Simulation summary

crystal, symmetry, system, theory, remark, highest phonon wavenumber at q = 0 (without LO–TO splitting) [cm^-1], measured
monoclinic C12H6Se6, C2/c, at 8 GPa, PET-OMat-S+D3(BJ) (machine-learned potential), without LO-TO splitting, 3207, -
monoclinic Ni2Sr2As2N, C2/m, -, DFT-PBEsol, without LO-TO splitting, 763, -
tetragonal MoTaV4Zr2Ge4, I4mm, -, PET-OMAD-S (machine-learned potential), without LO-TO splitting, 312, -
rhombohedral Mn2CdGeO6, R3, -, PET-OMat-S (machine-learned potential), without LO-TO splitting, 608, -
L12 Al3Ti, -, [110] axis strained uniaxially by -3%, PET-MAD-S 1.6 (machine-learned potential), without LO-TO splitting, 392, -
monoclinic C20H12N4S4, C2/c, at 1 GPa, r2SCAN+D3(BJ), without LO-TO splitting, 3261, -
tetragonal Ru4WTi5, P4/mmm, -, PET-OMat-S (machine-learned potential), without LO-TO splitting, 358, -
cubic BiAgCs2Br6, Fm-3m, at 1.5 GPa, DFT-PBEsol, without LO-TO splitting, 191, "BiAgCs2Br6 (Fm-3m) at ambient pressure: highest zone-centre phonon 175 cm⁻¹ (single crystal, Raman spectroscopy at 532 nm)"